Simulation summary

compound & symmetry & case & method & remark & result & lab value \\
\hline
Cu$_3$InS$_2$ & C2/m, monoclinic & - & r2SCAN & - & volume 17.9 Å³/atom & - \\
Hg$_5$Se$_4$Te & R3m, rhombohedral & -2.4% uniaxial deformation along [0001] & SevenNet-0 (machine-learned potential) & without LO-TO splitting & highest zone-center phonon frequency 160 cm-1 & - \\
CdIn2SiP4 & I-42m & - & HSE06 & - & highest zone-centre vibration of the computed cell 464.7 cm⁻¹ & - \\
AsCdGaSe & R3m, rhombohedral & - & LDA & doubtful: it includes the strain energy of another functional's geometry & formation energy -0.39 eV/atom & - \\
Cr$_2$Ta & I4$_1$/amd, tetragonal & - & HSE12s & - & volume 13.4 Å³/atom & Cr2Ta (P63/mmc): volume 14.11 Å³/atom (diffraction) \\
GeS$_4$Se$_4$Si$_3$ & P1, triclinic & - & PBEsol & - & bulk modulus 23 GPa & - \\
Ge$_3$SiTa$_8$ & P422, tetragonal & - & r2SCAN & - & lowest optical phonon at the zone centre (negative if imaginary) 85.87 cm⁻¹ & - \\
NiGe & P213 & - & LDA & - & formation energy -0.24 eV/atom & - \\
GeMg$_2$SiSr$_2$ & P4mm, tetragonal & -0.75% uniaxial deformation along [110] & SCAN & - & volume 25.7 Å³/atom & - \\
Zr4W & I4/m & on the lattice of Ta4W & PET-OMat-S (machine-learned potential) & - & lowest optical phonon at the zone centre (negative if imaginary) 114.3 cm⁻¹ & - \\
CuOSc$_2$ & R3m, rhombohedral & -3% (0001) biaxial strain & SevenNet-0 (machine-learned potential) & - & volume 13.4 Å³/atom & - \\
AgCdSbO4 & I-4 & on the lattice of AgZnSbO4 & LAK & - & calculated band gap 0.47 eV & - \\